Crystal  Symmetry  System  Method  Remark  Result  observed
Y4CuIn  P21/m  (001) surface, 8.4 Å film  HSE06 hybrid DFT  -  calculated E<sub>g</sub> 0.0 eV  -
Co3Pt2Al  P4/mmm  (110) surface, 7.6 Å film  HSE06 hybrid DFT  -  calculated E<sub>g</sub> 0.0 eV  -
tolovkite (IrSbS)  -  -  r2SCAN meta-GGA  -  average volume per atom 19 Å³/atom  IrSbS (Pca21): volume 18.23 Å³/atom (diffraction)
FeCo<sub>6</sub>Ga<sub>3</sub>  P2<sub>1</sub>/m  -  DFT (PBEsol)  without LO-TO splitting  highest optical phonon frequency at Γ 296 cm⁻¹  -